DFT results

r2SCAN gives TiWOs2B2 (space group P-62m, No. 189) (spin-restricted) a shear modulus G of 190 GPa and a modulus of elasticity of 479 GPa.
r2SCAN predicts that OsPtAl2 (space group P4/mmm, No. 123) has a mean atomic volume of 13.7 Å³/atom.
Experiment gives La2C3 (I-43d) a volume of 17.14 Å³/atom (diffraction). r2SCAN predicts that La2C3 (space group I-43d) has a mean atomic volume of 17.2 Å³/atom.
r2SCAN predicts that Tl4MoO5 (space group P21, No. 4) has a theoretical smallest direct gap of 2.80 eV.
LDA against the same structure gives 2H-CsNiF3 (compare: structure) a total energy in the local density approximation minus that of the lower structure in the attempt's report of 21 meV atom⁻¹.
PBE predicts that MnGa2S4 (space group I-4) has a net spin moment of 0.00 Bohr magnetons per atom.
r²SCAN linear response, Monte Carlo predicts that Cs3CoFeO5 (space group Pm, No. 6) (transition: Curie) has a T_C (linear response) of 541 K.
r2SCAN predicts that ordered CsHgI2.5Br0.5 (space group P1, No. 1) has a theoretical band gap of 2.26 eV.
r2SCAN predicts that LuInIr2S6 (space group R3, No. 146) has a net spin moment of 0.00 Bohr magnetons per atom.
r2SCAN gives Na2ScF5 (space group Cmcm, No. 63) a theoretical smallest direct gap of 7.36 eV.
PBE predicts that Dy3RuAl3Si2 (space group P-62m) (remark: 4f levels left out) has a theoretical band gap of 0.00 eV.
r²SCAN+U predicts that LiFe2AsO6 (space group Pmn21, No. 31) (element: Li) has an average binding energy of the Li atoms of 4.80 eV/atom, an average open-circuit voltage (OCV) for full lithium removal of 4.80 V, a (V_filled − V_empty)/V_empty for Li insertion of 5.4 %, an energy of the fully Li-extracted structure relative to competing phases of 87 meV atom⁻¹ and an average deinsertion voltage V_av (100% of Li removed) of 4.80 V.
PBE predicts that LiGdTl (space group P63/mmc, No. 194) has a net spin moment of 2.53 Bohr magnetons per atom.
PBE predicts that Ca2Pt (space group Pnnm) has a net spin moment of 0.00 Bohr magnetons per atom.
PBE gives HfOTe (space group P4/nmm) a net spin moment of 0.00 Bohr magnetons per atom.
PBE gives monoclinic FeNbO4 (space group P2/c) a heat of formation of -2.04 eV/atom.
r²SCAN+U predicts that Mo2Si4O7(PO4)4 (space group P-1, No. 2) has a highest magnetic moment on any atom of 0.44 Bohr magnetons, a saturation magnetization of 0.00 T and an E(lowest non-FM order) − E(FM) of -2 meV per magnetic atom.
r2SCAN gives LaGdO3 (space group P3m1, No. 156) a D_calc of 7.46 g/cm³ and an energy of cohesion of 6.97 eV/atom.
r2SCAN gives Cu3Mn2O4F2 (space group C2/m) a net spin moment of 0.00 Bohr magnetons per atom.
r²SCAN+D4 predicts that LiAsTeS (space group P21/m, No. 11) has a D_calc of 4.12 g/cm³ and a signed distance to the hull of all other phases (positive above) of 32 meV atom⁻¹.
r²SCAN+rVV10 predicts that MgRh2As (space group Fm-3m, No. 225) has a net spin moment of 0.25 Bohr magnetons per atom.
r2SCAN predicts that GdPd2Sn (space group Fm-3m) has a highest magnetic moment on any atom of 7.06 Bohr magnetons, a saturation magnetization of 0.00 T, a magnitude of the spin polarisation of the Fermi-level density of states of 0.0 % and an E(lowest non-FM order) − E(FM) of -5 meV per magnetic atom.
HSE06 predicts that SrDy2O4 (space group Pnma, No. 62) (remark: 4f moments left out) has a net spin moment of 0.00 Bohr magnetons per atom.
r2SCAN gives TlSrBr3 (space group Pnma, No. 62) a heat of formation of -1.84 eV/atom.